Simulation summary

Task: estimate the LAK result for SiGe (space group I-4m2).
Answer: volume 22.1 Å³/atom

Q: What does r²SCAN give for BaCaO6Sn2 (space group Amm2, orthorhombic)?
A: The volume is 13.6 Å³/atom.

Q: What does r²SCAN give for HfSi2 (space group I4/mmm, tetragonal)?
A: The volume is 15.9 Å³/atom.
In the lab, HfSi2 (Cmcm) shows a volume of 16.23 Å³/atom (diffraction).

Q: What does GGA-PBE give for InO3Sc (space group Cm, monoclinic)?
A: The volume is 13.1 Å³/atom.

Q: What does GFN1-xTB (tight binding) give for Ga2InN3 (space group P3m1, trigonal) (+2% biaxial strain in the (0001) plane)?
A: The volume is 14.6 Å³/atom.

Task: estimate the PET-OMat-S (machine-learned potential) result for TiV3O8 (space group Cm).
Answer: volume 12.1 Å³/atom

Task: estimate the GGA-PBE result for Nb2CIn MAX phase (space group P63/mmc).
Answer: volume 16.1 Å³/atom

Task: estimate the rev-vdW-DF2 result for C7GeSi8 (space group P3m1, trigonal) (at 4 GPa).
Answer: volume 11.5 Å³/atom

Q: What does SevenNet-0 (machine-learned potential) give for RuNi3Si4 (space group R3)?
A: The volume is 11.9 Å³/atom.

Q: What does PBE+D3(BJ) give for MoS8W2Zr (space group P-6m2, hexagonal)?
A: The volume is 18.3 Å³/atom.

Task: estimate the PBE+D3(BJ) result for HfS4Sn (space group P3m1, trigonal).
Answer: volume 22.2 Å³/atom

Q: What does revTPSS give for AlGaP2 (space group R3m, rhombohedral)?
A: The volume is 20.4 Å³/atom.